barite-type BaMnO4: calculated and measured properties

Volume: expt.: 15.10 Å³/atom (diffraction) | calculated: r2SCAN+rVV10 14.84 Å³/atom; r2SCAN meta-GGA 15.18 Å³/atom; HSE06 hybrid DFT 15.45 Å³/atom; r2SCANh 15.17 Å³/atom
Formation energy: expt.: -282 kcal/mol, or -2.04 eV/atom (formation enthalpy) | calculated: r2SCAN meta-GGA -2.207 eV/atom; r2SCAN+rVV10 -2.257 eV/atom; r2SCANh -2.053 eV/atom; HSE06 hybrid DFT -1.775 eV/atom
Density: expt.: 4.851 g/cm³; 4.85 g/cm³ | calculated: HSE06 hybrid DFT 4.59 g/cm³; r2SCANh 4.68 g/cm³; r2SCAN meta-GGA 4.67 g/cm³; r2SCAN+rVV10 4.78 g/cm³